crystal	symmetry	system	functional	remark	result	experiment
NiIr₂ (001) surface	#71	terminated by a half-occupied layer of Ni, with Ir beneath	DFT-r2SCAN	-	work function Φ 4.90 eV	-
strontium yttrium oxide	#63	v(Y) center	r2SCAN with HSE06 band edges	-	(+3/+2) thermodynamic transition level above the valence band edge 0.37 eV; (+3/+2) thermodynamic transition level below the conduction band edge 4.33 eV; (+2/0) thermodynamic transition level above the valence band edge 0.93 eV; (+2/0) thermodynamic transition level below the conduction band edge 3.77 eV; (-2/-3) thermodynamic transition level above the valence band edge 2.01 eV; (-2/-3) thermodynamic transition level below the conduction band edge 2.69 eV	-
BaIn2P2	P63/mmc	(10-11) surface, ending in half a plane of BaIn2 over In, from the bulk band edges	r2SCAN+rVV10	-	electron affinity (EA) 1.88 eV	-
strontium metaphosphate (011) surface	#14	O-terminated, with PO₂ beneath	DFT-r2SCAN	-	surface energy per unit area 0.60 J/m²	-
lanthanum magnesium titanate	#14	-	r2SCAN with HSE06 band edges	only lower bounds	p-type limit of EF − EV 1.61 eV; n-type Fermi-level limit below the conduction band edge 0.30 eV	-
Sr2Mg(BO3)2	C2/m	(20-1) surface, ending in O (out of BO) over B (out of BO) and Sr, from the bulk band edges	DFT-HSE06	-	VBM depth below vacuum 7.84 eV	-
Bi₃SbTe₆	#166	Hᵢ center	DD-RSH-CAM	further charges may be stable	(+1/-1) thermodynamic transition level above the valence band edge 0.55 eV; (+1/-1) thermodynamic transition level below the conduction band edge 0.00 eV	-
chalcopyrite zinc germanium arsenide	-	As(Zn) center	r2SCAN with HSE06 band edges	further charges may be stable	(+2/+1) thermodynamic transition level above the valence band edge 0.14 eV; (+2/+1) thermodynamic transition level below the conduction band edge 0.89 eV; (+1/-1) thermodynamic transition level above the valence band edge 0.93 eV; (+1/-1) thermodynamic transition level below the conduction band edge 0.10 eV	-
Ag₂CdSnSe₂S₂	#42	v(S) center, at the chemical potential limit most favorable to the defect	r2SCAN+rVV10 with HSE06 band edges	further charges may be stable	E_f(q = +2, EF = E_VBM) 1.43 eV; E_f(q = +1, EF = E_VBM) 1.90 eV; E_f(q = 0, EF = E_VBM) 1.68 eV	-
Cu₂(PO₄)F (001) surface	#15	terminated by a half-occupied layer of Cu, with OF, 2 O, Cu, O, P, P, O, Cu, 2 O, OF, 2 Cu and OF beneath	DFT-r2SCAN	-	outward displacement of the outermost Cu atoms relative to the slab centre -0.70 Å	-
Y₃C₄	#128	v(Y)⁰ center, 16i, frac. coords. 0.1 0.71 0.15, μ_Y at the Y-rich limit	DFT-r2SCAN	-	formation energy E_f 3.73 eV	-
NbV2O7	Pa-3	-	r2SCAN+U	-	E_form -2.56 eV atom⁻¹	-
scheelite-type calcium molybdate	#88	Li(Ca) center, at the chemical potential limit most favorable to the defect	r2SCAN with HSE06 band edges	-	E_f(q = +1, EF = E_VBM) 1.42 eV; E_f(q = 0, EF = E_VBM) 2.34 eV; E_f(q = -1, EF = E_VBM) 3.28 eV	-
MgZn2(AsO4)2	P21/c	Mg vacancy	r2SCAN with HSE06 band edges	further charges may be stable	number of unpaired electrons in the +3 charge state 1; number of unpaired electrons in the -1 charge state 1; number of unpaired electrons in the -2 charge state 0.00	-
Sr2SnO4	Cmce	(110) surface, ending in O over O and Sr, from the bulk band edges	DFT-HSE06	-	VBM depth below vacuum 6.64 eV	-
vanadium tetraphosphide (110) surface	#15	terminated by a half-occupied layer of P, with P beneath	DFT-r2SCAN	-	mean in-plane tensile surface stress 3.2 N/m	-
CsCdAsSe3	P21/c	Cd on Cs's site	r2SCAN+rVV10 with HSE06 band edges	-	ZPL (h⁺ capture at q = 0) 1.59 eV; relaxation energy for hole capture in charge state 0 0.62 eV; mean phonon energy ħω for hole capture at q = 0 10 meV; Huang–Rhys factor (lower bound) for hole capture in the 0 charge state 59.0; classical hole capture barrier from the configuration coordinate diagram (initial charge 0) 0.39 eV; vertical emission energy for radiative hole capture by the 0 state 0.98 eV	-
AgZnGaTe3	Cm	-	r2SCAN+rVV10 with HSE06 band edges	-	p-type limit of EF − EV -0.18 eV; n-type Fermi-level limit below the conduction band edge 0.40 eV	-
stannite Cu₂CdSiTe₄	#121	F(Te) center	DFT-HSE06	further charges may be stable	(+1/-1) thermodynamic transition level above the valence band edge 1.19 eV; (+1/-1) thermodynamic transition level below the conduction band edge 0.11 eV	-
La₂Pd₃AuSn₂ (101̄0) surface	#156	terminated by 2 Sn, with LaPd₂ beneath	DFT-r2SCAN	-	work function Φ 4.27 eV	-
Nb₃AlC (010) surface	#63	Al-terminated, with 2 Nb beneath	DFT-r2SCAN	-	outward displacement of the outermost Al atoms relative to the slab centre 0.03 Å	-
α-PbO2-type zinc difluoride (011) surface	-	F-terminated, with Zn beneath	DFT-r2SCAN	-	outward displacement of the outermost F atoms relative to the slab centre -0.01 Å	-
Al₂TeSe₄ (110) surface	#87	terminated by a half-occupied layer of Te, with Se beneath	r2SCAN+rVV10	-	outward displacement of the outermost Te atoms relative to the slab centre -0.39 Å	-
Ho₂Zn₁₇ (101̄1) surface	#166	terminated by a half-occupied layer of Zn, with 2 Zn beneath	DFT-r2SCAN	-	surface energy per unit area 1.28 J/m²	-
PdTe2	P-3m1	-	r2SCAN+rVV10	-	calculated band gap 0.00 eV	band gap = 0 eV (a metal, no gap)
BaGe2P2	P42mc	P vacancy	r2SCAN with HSE06 band edges	-	(+1/0) thermodynamic transition level above the valence band edge 0.55 eV; donor ionization energy (+1/0) 0.70 eV	-
pabstite (BaSnSi₃O₉)	-	P(Si) center	r2SCAN with HSE06 band edges	-	number of unpaired electrons in the +1 charge state 0.00; number of unpaired electrons in the 0 charge state 1; number of unpaired electrons in the -1 charge state 0.00	-
MgV4O8	C2	-	r2SCAN+U	-	cell volume per atom 11.2 Å³ per atom	-
SrSi₂B₂O₈ (001) surface	#62	terminated by 2 Si, with 3 O beneath, from the bulk band edges	DFT-HSE06	-	electron affinity (EA) 1.29 eV	-
NaCu₂PaCl₈	#2	-	r2SCAN+rVV10	-	Cu–Cl nearest-neighbor distance 2.24 Å; Pa–Cl nearest-neighbor distance 2.55 Å; Na–Cl nearest-neighbor distance 2.66 Å	-
MgSn(BO3)2	R-3	B vacancy, in the growth that favours it most	r2SCAN with HSE06 band edges	-	E_f(q = +2, EF = E_VBM) 1.36 eV; E_f(q = +1, EF = E_VBM) 2.47 eV; E_f(q = 0, EF = E_VBM) 5.19 eV; E_f(q = -1, EF = E_VBM) 8.06 eV; E_f(q = -2, EF = E_VBM) 11.75 eV; E_f(q = -3, EF = E_VBM) 16.20 eV	-
zinc-blende GeSi	#216	W(Ge) center	r2SCAN with HSE06 band edges	further charges may be stable	ZPL (h⁺ capture at q = -1) 0.76 eV; relaxation energy for hole capture in charge state -1 0.07 eV; vertical emission energy for radiative hole capture by the -1 state 0.69 eV; emission FWHM at room temperature for hole capture in charge state -1 0.14 eV	-